{"compound": "ZnBe₃Te₄", "space_group": "P4̄3m", "method": "r2SCAN", "mean clamped-ion dielectric constant": 7.118, "isotropically averaged refractive index n(λ → ∞)": 2.668, "optical anisotropy Δn (n_e − n_o)": 0.000}
{"compound": "Zn₂Au₂MgBa", "space_group": "P3̄m1", "method": "MGGAC", "calculated band-gap energy [eV]": 0.00}
{"compound": "BaRbP", "space_group": "P6₃/mmc", "method": "AM05", "remark": "without LO-TO splitting", "ω_max(Γ) [cm-1]": 174}
{"compound": "Na4H4TeS3", "space_group": "P1", "method": "r2SCAN", "calculated lowest direct bandgap [eV]": 1.451}
{"compound": "AlRu₂Sc₃", "space_group": "P4/mmm", "method": "r2SCAN", "remark": "without LO-TO splitting", "ω_max(Γ) [cm-1]": 328}
{"compound": "half-Heusler SnAuSc", "system": "-2% uniaxial strain along [001]", "method": "r2SCAN", "mean atomic volume [Å³/atom]": 22.4, "lab value": "unstrained SnAuSc (F-43m): volume 22.04 Å³/atom (diffraction)"}
{"compound": "Ni₂PdPtSi₂", "space_group": "P4mm", "system": "+1.6% uniaxial strain along [001], other dimensions held", "method": "HSE06", "calculated band-gap energy [eV]": 0.00}
{"compound": "AlCdScO₄", "space_group": "R3m", "system": "on the lattice of ScZnAlO4", "method": "HSE12s", "calculated lowest direct bandgap [eV]": 4.504}
{"compound": "VTa₅", "space_group": "P4/mmm", "method": "SOGGA", "mean atomic volume [Å³/atom]": 16.9}
{"compound": "LaCaAsSe", "space_group": "R3m", "method": "TASK", "directionally averaged hole effective mass (harmonic mean) [m_e]": 0.780}
{"compound": "Sn₂PdSrSi", "space_group": "I4mm", "method": "HSE06", "ΔE_f [eV per atom]": -0.58}
{"compound": "CaBa₄Se₅", "space_group": "I4/mmm", "method": "LDA (VWN)", "directionally averaged hole effective mass (harmonic mean) [m_e]": 0.480}
{"compound": "Na₂RbP", "space_group": "Fm3̄m", "method": "PBEsol", "remark": "doubtful: two programs disagree under PBEsol; without LO-TO splitting", "ω_max(Γ) [cm-1]": 157}
{"compound": "Au₂ThRb₂Te₄", "space_group": "C2/m", "method": "PET-MAD-S 1.6 (machine-learned potential)", "G_VRH [GPa]": 7.38, "Hill Young's modulus E_H [GPa]": 19.46, "ν_H": 0.318, "polycrystalline longitudinal elastic wave velocity v_l [km/s]": 2.058, "polycrystalline shear wave velocity [km/s]": 1.063, "θ_D from elastic constants [K]": 106.4}
{"compound": "NbVC₂", "space_group": "P6̄m2", "method": "r2SCAN", "lowest ω_opt(Γ) (< 0 if imaginary) [cm-1]": 280.2, "ab-plane electron-phonon resistivity at room temperature [μΩ·cm]": 41.18, "phonon-limited resistivity along the c axis at room temperature [μΩ·cm]": 14.84, "electron-phonon mass enhancement parameter λ": 1.439, "electronic mean free path ℓ at room temperature [nm]": 3.950}
{"compound": "In2Al3As2Sb3", "space_group": "Imm2", "method": "r2SCAN", "lowest ω_opt(Γ) (< 0 if imaginary) [cm-1]": 40.98}